{"compound": "HgZnS2", "space_group": "R3m", "method": "HSE06@PBE", "calculated band gap [eV]": 1.41}
{"compound": "fluorite-type strontium dichloride", "space_group": "Fm-3m", "system": "at 0.5 GPa", "observed": "SrCl2 (Fm-3m) at ambient pressure: band gap = 7.5 eV (Cl K and L2)", "method": "PBE0@PBE", "calculated band gap [eV]": 7.51}
{"compound": "vacancy-ordered double perovskite cesium chlorostannate", "system": "+0.5% biaxial strain in the (001) plane", "observed": "unstrained Cs2SnCl6 (vacancy-ordered double perovskite, Fm-3m): band gap = 3.9 eV", "method": "GLLB-SC", "calculated band gap [eV]": 5.07}
{"compound": "TiTaGe2", "space_group": "P4mm", "system": "on the lattice of TiMoGe2", "method": "PBE", "calculated band gap [eV]": 0.00}
{"compound": "TiCoAg2", "space_group": "P4mm", "system": "on the lattice of TiCoCu2", "method": "PBEsol", "calculated band gap [eV]": 0.00}
{"compound": "SnGeO4", "space_group": "I41md", "method": "GLLB-SC", "calculated band gap [eV]": 3.00}
{"compound": "Al2PN", "space_group": "R3m", "method": "PBE0", "calculated band gap [eV]": 0.87}
{"compound": "K4ZnAs2", "space_group": "R-3m", "system": "+2% biaxial strain in the (0001) plane", "method": "GLLB-SC", "calculated band gap [eV]": 2.67}
{"compound": "TiSiC2", "space_group": "P3m1", "method": "PBEsol", "calculated band gap [eV]": 1.03}
{"compound": "Al2PSb", "space_group": "P-4m2", "system": "+2% uniaxial strain along [100], other dimensions held", "method": "PBEsol", "calculated band gap [eV]": 0.45}
{"compound": "AuAg2In", "space_group": "P-6m2", "method": "LDA", "calculated band gap [eV]": 0.00}
{"compound": "rock-salt MgS", "space_group": "Fm-3m", "system": "+3% shear strain between [110] and [001]", "method": "PBE", "calculated band gap [eV]": 2.62}
{"compound": "zinc-blende AlAs", "space_group": "F-43m", "system": "+1.5% uniaxial strain along [001]", "observed": "unstrained AlAs (F-43m): band gap = 2.16 eV (298 K)", "method": "PBE", "calculated band gap [eV]": 1.45}
{"compound": "perovskite potassium magnesium hydride", "system": "-2.25% uniaxial strain along [111]", "method": "HSE06", "calculated band gap [eV]": 3.68}
{"compound": "InPS4", "space_group": "I-4", "observed": "band gap = 3.44 eV", "method": "HSE06@PBE", "calculated band gap [eV]": 3.37}
{"compound": "antifluorite dipotassium selenide", "method": "PBE", "calculated band gap [eV]": 2.09}
{"compound": "3C-SiC", "space_group": "F-43m", "system": "+2% uniaxial strain along [001], other dimensions held", "observed": "unstrained SiC (3C, zincblende, F-43m): band gap = 2.4 eV (298 K)", "method": "GFN1-xTB (tight binding)", "calculated band gap [eV]": 1.89}
{"compound": "cubic strontium difluoride", "space_group": "Fm-3m", "system": "-2.4% biaxial strain in the (001) plane", "method": "r²SCAN", "calculated band gap [eV]": 7.70}
{"compound": "ScAgSe2", "space_group": "P-3m1", "system": "+1.5% biaxial strain in the (0001) plane", "method": "rev-vdW-DF2", "calculated band gap [eV]": 0.71}
{"compound": "FeSi-type PtGa", "observed": "band gap = 0 eV (B20, a metal, no gap)", "method": "LDA", "calculated band gap [eV]": 0.00}
{"compound": "GaAlN2", "space_group": "P3m1", "system": "+2% biaxial strain in the (0001) plane", "method": "PBEsol", "calculated band gap [eV]": 2.59}
{"compound": "yttrium platinum antimonide", "space_group": "F-43m", "observed": "band gap = 0.16 eV (high-temperature resistivity)", "method": "TASK", "calculated band gap [eV]": 0.54}
{"compound": "SrGaSiH", "space_group": "P3m1", "system": "-2% biaxial strain in the (0001) plane", "method": "PBE0@PBE", "calculated band gap [eV]": 1.56}
{"compound": "delafossite silver indium oxide", "system": "at 8 GPa", "observed": "AgInO2 (α, delafossite, R-3m) at ambient pressure: band gap = 1.9 eV", "method": "SCAN", "calculated band gap [eV]": 0.76}